Crystal & Symmetry & System & Method & Result & experiment \\
\hline
BaSi7P10 & P1 & -1.6% (001) biaxial strain & HSE06 hybrid DFT & cell parameter a 6.095 angstrom; cell parameter along the b axis 7.995 angstrom; cell length c 8.233 angstrom; ρ 2.975 g/cc; nearest-neighbor distance averaged over all atoms 2.283 angstrom; shortest bond length from P to its first coordination sphere 2.181 angstrom & BaSi7P10 (P1): a = 6.154, b = 8.042, c = 8.14 Å (single crystal, single-crystal X-ray diffraction, on the paper's own axes) \\
Pt6GaGe & I-42m & -1.6% biaxial strain in the (001) plane & r2SCAN meta-GGA & cell parameter a 5.427 angstrom; cell length c 8.121 angstrom; ρ 18.23 g/cc; nearest-neighbor distance averaged over all atoms 2.555 angstrom; shortest bond length from Ge to its first coordination sphere 2.493 angstrom; maximum distance from Ge to its first-shell neighbors 3.123 angstrom & - \\
LaAuSbBi & Pmm2 & -3% strain applied along the [001] axis & r2SCAN meta-GGA & cell parameter a 4.611 angstrom; cell parameter along the b axis 4.613 angstrom; cell length c 10.21 angstrom; ρ 10.20 g/cc; nearest-neighbor distance averaged over all atoms 3.089 angstrom; shortest bond length from Bi to its first coordination sphere 2.975 angstrom & - \\
Ti4Al2CN & P-31m & at 15 GPa & r2SCAN meta-GGA & cell parameter a 5.099 angstrom; cell length c 13.24 angstrom; ρ 4.538 g/cc; nearest-neighbor distance averaged over all atoms 2.220 angstrom; shortest bond length from Al to its first coordination sphere 2.734 angstrom; maximum distance from Al to its first-shell neighbors 2.945 angstrom & Ti2AlC0.5N0.5 (alloy, 211 MAX phase, P63/mmc) at ambient pressure: density 4.2 g/cm³ \\
scheelite-type YVO4 & - & -3% strain applied along the [001] axis & HSE06 hybrid DFT & cell parameter a 5.061 angstrom; cell length c 10.87 angstrom; ρ 4.864 g/cc; nearest-neighbor distance averaged over all atoms 1.816 angstrom; shortest bond length from Y to its first coordination sphere 2.336 angstrom; maximum distance from Y to its first-shell neighbors 2.371 angstrom & unstrained YVO4 (I41/a): a = 5.032, c = 11.233 Å (powder, synchrotron X-ray diffraction); unstrained YVO4 (I41/amd): density 4.22 g/cm³ (298 K) \\
CaMgHg2Zn3S7 & Cm & at 1.5 GPa & HSE06 hybrid DFT & cell parameter a 29.10 angstrom; cell parameter along the b axis 3.994 angstrom; cell length c 5.593 angstrom; ρ 4.611 g/cc; nearest-neighbor distance averaged over all atoms 2.393 angstrom; shortest bond length from S to its first coordination sphere 2.314 angstrom & - \\
Sn3GeTe4 & P2/c & +3% uniaxial strain along [001] & r2SCAN meta-GGA & cell parameter a 7.613 angstrom; cell parameter along the b axis 8.923 angstrom; cell length c 7.913 angstrom; ρ 6.154 g/cc; nearest-neighbor distance averaged over all atoms 2.994 angstrom; shortest bond length from Sn to its first coordination sphere 3.036 angstrom & - \\
K2ReF6 & P-3m1 & - & DFT (PBEsol) & cell parameter a 5.841 angstrom; cell length c 4.547 angstrom; ρ 4.677 g/cc; nearest-neighbor distance averaged over all atoms 2.140 angstrom & a = 5.834 Å (single crystal, 100 K, single-crystal X-ray diffraction) \\
PdAg2Se & Cmcm & - & r2SCAN meta-GGA & cell parameter a 8.158 angstrom; cell parameter along the b axis 6.230 angstrom; cell length c 5.841 angstrom; ρ 8.976 g/cc; nearest-neighbor distance averaged over all atoms 2.552 angstrom; shortest bond length from Pd to its first coordination sphere 2.436 angstrom & - \\
Hf4N3 & C2/m & -1% (001) biaxial strain & r2SCAN meta-GGA & cell parameter a 10.55 angstrom; cell parameter along the b axis 3.171 angstrom; cell length c 5.554 angstrom; ρ 13.74 g/cc; nearest-neighbor distance averaged over all atoms 2.220 angstrom; shortest bond length from N to its first coordination sphere 2.208 angstrom & - \\
Sr4Al5Ga & Amm2 & - & r2SCAN meta-GGA & cell parameter a 4.453 angstrom; cell parameter along the b axis 4.878 angstrom; cell length c 27.64 angstrom; ρ 3.070 g/cc; nearest-neighbor distance averaged over all atoms 2.927 angstrom & - \\
Ge7SiC8 & R3m & at 1 GPa & r2SCAN+rVV10 & cell parameter a 2.971 angstrom; cell length c 76.54 angstrom; ρ 5.387 g/cc; nearest-neighbor distance averaged over all atoms 1.909 angstrom; shortest bond length from Ge to its first coordination sphere 1.878 angstrom; maximum distance from Ge to its first-shell neighbors 2.971 angstrom & - \\